compound  space group  method  remark  result  expt.
Si8Te7S  P-1  r2SCAN+D4  -  bulk modulus B 21 GPa  -
BaAuO₂  C2/m  DFT (r2SCAN)  no self-trapped carrier was found  energy gain upon hole self-trapping 0.00 eV  -
BGSe  Pc  DFT (r2SCAN)  -  theoretical VBM–CBM gap 2.1 eV  band gap = 2.73 eV
Co₂Sn₃S₃  R-3  DFT (r2SCAN)  -  cell volume per atom 19 Å³/atom  -